Computed values

Q: What does r²SCAN+D4 give for BiYO2Cl2 (P4/nmm)?
A: The mass per unit volume is 6.26 g/cm^3 and the energy relative to competing phases is 17 meV atom⁻¹.

Q: What does r2SCAN give for ThB2C (Pmma)?
A: The electron-phonon resistivity at 300 K is 16.1 micro-ohm cm.

Task: estimate the PBEsol result for Be3Cu2Ti (P6/mmm).
Answer: net spin moment 0.00 μB per atom

Q: What does PBE give for Th3In5 (Cmcm)?
A: The net spin moment is 0.00 μB per atom.

Task: estimate the r2SCAN result for Rb2GeSe3 (C2/m).
Answer: E_f -1.03 eV/atom

Q: What does r2SCAN give for Mg2Pt3AlGe3 (I-4m2)?
A: The photon-energy span of the hyperbolic band is 0.00 eV, the C* (CIE L*C*h) is 45, the L* colour parameter is 86, the CIELAB a* is -1, the b* is 45 and the smallest principal value of ħω_p is 5.53 eV.

Q: What does PBEsol give for SrAg4Sb2 (R-3m) (compare: mixture)?
A: The volume V from the PBE functional revised for solids (PBEsol) is 22.44 A^3/atom and the E_f (PBEsol) is -0.317 eV/atom.
In the lab, it shows a volume of 23.19 Å³/atom (295 K, diffraction).

Task: estimate the r2SCAN result for In4HfPa2 (P4/mbm).
Answer: charge-current spin polarization Pj (majority spin positive) 0.0 %, lowest Drude plasma frequency in any crystal direction 2.12 eV, plasma frequency maximized over polarization directions 3.44 eV, bulk resistivity times mean free path, ρ0λ 21.1 10⁻¹⁶ Ω m², ρλ figure of merit along the optimum axis 14.4 10⁻¹⁶ Ω m² and resistivity times electron mean free path along the axis where the product is largest 27.4 10⁻¹⁶ Ω m²

Task: estimate the r2SCAN result for LiSbTeO6 (P312) (remark: without LO-TO splitting).
Answer: maximum zone-center phonon frequency (no LO-TO splitting) 681 1/cm

Q: What does r2SCAN give for ScYSe2 (P-3m1)?
A: The calculated band gap is 0.00 eV.

Task: estimate the HSE06 result for Rb2TaNbO6 (R3m).
Answer: calculated minimum direct band gap 3.91 eV

Task: estimate the r²SCAN+D3 result for Ca3TeBr4 (P-3m1).
Answer: E_f -2.22 eV/atom

Task: estimate the r²SCAN+rVV10 result for TlAcTe2 (R-3m).
Answer: total (electronic + ionic) dielectric constant 17.6

Task: estimate the PBEsol+U+V (U and V by linear response) result for Mn3GeS4 (I4/mmm) (element: Mn).
Answer: PBEsol+U+V max. site moment 4.46 μB

Q: What does the Bethe-Salpeter equation (on r²SCAN's bands) give for LiB2CN (Pmma)?
A: The BSE binding energy of the lowest singlet exciton is 0.136 eV, the offset above S1 of the lowest singlet exciton that is not optically dark is 136 meV and the exciton singlet–triplet splitting is 27.4 meV.

Task: estimate the PBEsol, from the optical spectrum result for Al3Cu6Sr2Ba (P-3m1) (wavelength: 555, thickness: 10).
Answer: ωp,intra 5.23 eV